ZrN [Immm], no spin by r²SCAN → volume 13 Å³/atom; vs experimental value: ZrN (Fm-3m): volume = 11.99 Å³/atom (diffraction)
HgGe2Bi2 [P2_1/m] by r²SCAN+rVV10 → volume 29 Å³/atom